According to DFT-LDA, Zn3Cd2S3Se2 in Imm2 (ε_biax = +3% in the (010) plane, all other strains zero) has a calculated smallest valence-to-conduction band gap at the same k-point of 0.793 eV.

According to HSE, ZnIr2V in P4/mmm has a near-Fermi-level density of states (DOS, window half-width ≈ 0.2 eV) of 0.519 states/eV per atom and a Fermi-surface average of v_F of 5.974 10⁵ m/s.

According to HSE, CoGe2 in Cmce (+1.5% biaxial strain in the (001) plane) has a near-Fermi-level density of states (DOS, window half-width ≈ 0.4 eV) of 0.271 states/eV per atom, an energy difference ΔE with respect to the unstrained lattice of 5.525 meV/atom and an average in-plane stress (tensile positive) of 4.064 GPa.

According to r2SCAN+SOC, Ir4As4TeSe3 in R3 has a calculated band gap of 1.32 eV.

According to HSE, greenockite (cadmium sulphide) (+0.5% [1-100] uniaxial strain) has a calculated smallest valence-to-conduction band gap at the same k-point of 1.975 eV. Experimentally, unstrained CdS (P63mc) has a band gap of 2.5 eV (298 K).

According to r²SCAN, La4PSbBi2 in P2/m has an average distance between La and its 6 nearest neighbours of 3.246 Å.

At the HSE level, NiCu2Ba in R3m shows a near-Fermi-level density of states (DOS, window half-width ≈ 0.2 eV) of 0.400 states/eV per atom and a Fermi-surface average of v_F of 6.353 10⁵ m/s.

At the HISS+SOC level, Hf3TaO in Pm-3m (+3% uniaxial strain along [110]) shows a calculated band gap of 0.00 eV.

According to r²SCAN, ZrAg2Cl6 in R-3 has a calculated band gap of 2.95 eV.

At the PET-OMat-S (machine-learned potential) level, wurtzite zinc telluride in P63mc shows an average lattice thermal conductivity at room temperature of 12.96 W m-1 K-1, a κ_L perpendicular to c at room temperature of 12.97 W m-1 K-1, a c-axis κ_lat at room temperature of 12.94 W m-1 K-1 and a lattice thermal conductivity (κ_xx + κ_yy + κ_zz)/3 at room temperature with one isotope per element of 13.36 W m-1 K-1. As measured, ZnTe (F-43m) has a thermal conductivity of 0.18 W/(cm K) (300 K, lattice part). As measured, ZnTe (cubic, F-43m) has a thermal conductivity of 0.18 W/(cm K) (300 K).

According to HSE, Co2CsP2 in I4/mmm (remark: without LO-TO splitting) has a top zone-centre optical mode of 416 1/cm.

According to r²SCAN, AlGaIn3As5 in Cm has an electron effective mass m* of 0.04 m0.

According to HSE, SnMn2 in P4/nmm has a calculated band gap of 0.00 eV.

At the HISS level, BiAu2Ni3 in P-6m2 shows a near-Fermi-level density of states (DOS, window half-width ≈ 0.2 eV) of 0.409 states/eV per atom.

At the rVV10 level, PtSnHfSe3S3 in P1 shows a harmonic mean of the directional hole effective masses of 0.424 m0, a shear modulus (VRH average) of 13.57 GPa, a modulus of elasticity (Hill average) of 35.91 GPa, a frequency of the highest optical mode at Γ in the computed cell of 311.3 1/cm and a Poisson's ratio ν_H in the Hill approximation of 0.323.

According to r²SCAN, InLiNa2Br2Cl4 in P1 has an E_f of -1.74 eV atom⁻¹.

According to r²SCAN, baddeleyite (zirconium dioxide) (pressure: 15 GPa) has a V/N of 10.7 Å^3/atom. When ZrO2 (P21/c) at ambient pressure is measured, the volume is 11.88 Å³/atom (diffraction).

At the HSEsol level, SnCu4Co in F-43m (remark: not the ground state) shows a calculated band gap of 0.00 eV.

At the BEEF-vdW level, Hg4BeS4Te in Imm2 shows an E_f of -0.15 eV atom⁻¹.

According to SevenNet-0 (machine-learned potential), ScCa2IO6 in R3 has a K_0 of 63 GPa.

According to r²SCAN, Pd2VMg in P4/mmm (remark: doubtful) has a Fermi-surface average of v_F of 3.608 10⁵ m/s.

According to r2SCAN+D4, Mg2Zn3Te5 in I-4m2 (+1.5% uniaxial strain along [110]) has a V/N of 30.4 Å^3/atom.

At the r²SCAN level, Al2GaInSb4 in C2/m shows a K_0 of 60 GPa.

At the r²SCAN level, PbCs2F6 in P-3m1 shows a lattice constant a of 6.429 Å, a cell parameter along the c axis of 5.001 Å, a density of 5.446 g cm⁻³, a mean distance to the closest neighbouring atom of 2.306 Å, a d_min(F–first shell) of 2.080 Å and a maximum distance from F to its first-shell neighbors of 2.080 Å.